Calculated properties

We ran r2SCAN on cubic diiron arsenide (Fe2As) (space group F-43m) and found that its volume is 14.3 Å³/atom. Experiment gives Fe2As (P4/nmm) a volume of 13.10 Å³/atom (diffraction).

When orthorhombic HfMoN2 (space group Pnma) is calculated with r2SCAN, the volume is 10.8 Å³/atom.

We ran r2SCAN on orthorhombic Al2Au6Ti (space group Fmmm) and found that its volume is 16.5 Å³/atom.

When orthorhombic SbTi2 (space group Pnma) is calculated with r2SCAN, the volume is 18.8 Å³/atom.

When monoclinic Nb2PdSe5 (space group C2/m) is calculated with r2SCAN, the volume is 21.8 Å³/atom.

When monoclinic Fr2S2SnTe (space group C2/m) is calculated with r²SCAN+rVV10, the volume is 40.5 Å³/atom.

When hexagonal IrMg4RhSn2 (space group P-6m2) is calculated with r2SCAN, the volume is 19.2 Å³/atom.

We ran r2SCAN on tetragonal Co2FeNPd (space group P4/mmm) and found that its volume is 11.0 Å³/atom.

When tetragonal BCuF5 (space group P4/n) is calculated with r²SCAN+U, the volume is 10.8 Å³/atom.

When monoclinic AgCeKTe3 (space group P21/m) is calculated with r²SCAN+rVV10, the volume is 33.6 Å³/atom.

We ran r2SCAN on monoclinic C6Nb5Ti (space group C2/m) and found that its volume is 11.1 Å³/atom.

We ran r²SCAN+U on tetragonal MgMnO4Zn2 (space group I-42m) and found that its volume is 12.2 Å³/atom.

We ran r2SCAN on tetragonal CoInNNi2 (space group P4/mmm) and found that its volume is 11.3 Å³/atom.

We ran r2SCAN on trigonal Ca2Ga6In (space group P-3m1) and found that its volume is 20.7 Å³/atom.

We ran r2SCAN on hexagonal Bi3Ga3Sc10 (space group P-62m) and found that its volume is 22.6 Å³/atom.

When orthorhombic Ir2Re (space group Cmcm) is calculated with r2SCAN, the volume is 14.2 Å³/atom.

When monoclinic antimony pentafluoride (SbF5) (space group C2/c) is calculated with r²SCAN+rVV10, the volume is 13.4 Å³/atom.

When tetragonal AgRhZn2 (space group P4/mmm) is calculated with r2SCAN, the volume is 14.2 Å³/atom.

When monoclinic AlLa6Zn3 (space group P21/m) is calculated with r2SCAN, the volume is 28.4 Å³/atom.

When monoclinic AsCCoNa3O7 (space group P21) is calculated with r²SCAN+U, the volume is 12.1 Å³/atom.

When TlSbBr6 (space group C2/c) is calculated with r²SCAN+rVV10, the volume is 33.4 Å³/atom.

We ran r2SCAN on La6Ru2Ag (space group C2/m) and found that its volume is 28.2 Å³/atom.

We ran r2SCAN on orthorhombic Co2Mg3Y2 (space group Cmmm) and found that its volume is 22.2 Å³/atom.

We ran r2SCAN on hexagonal NPdTi2 (space group P63/mmc) and found that its volume is 12.7 Å³/atom.

We ran r²SCAN+rVV10 on triclinic C36H28N2NiO2 (space group P-1) and found that its volume is 9.4 Å³/atom.

When La5MgIn4 (space group P4/mmm) is calculated with r2SCAN, the volume is 31.2 Å³/atom.

We ran r2SCAN on monoclinic InY5 (space group Cm) and found that its volume is 31.1 Å³/atom.

When rhombohedral PtRhTe6 (space group R-3) is calculated with r²SCAN+rVV10, the volume is 25.1 Å³/atom.

We ran r2SCAN on orthorhombic Ca8Si11 (space group Imm2) and found that its volume is 22.4 Å³/atom.

When tetragonal C2H12Cl4N4O2OsS2 (space group P-4) is calculated with r²SCAN+rVV10, the volume is 11.9 Å³/atom.

When monoclinic AcF6H2Na (space group C2/c) is calculated with r2SCAN, the volume is 12.4 Å³/atom.

We ran r²SCAN+rVV10 on monoclinic BrCl2Sc2 (space group C2/m) and found that its volume is 25.1 Å³/atom.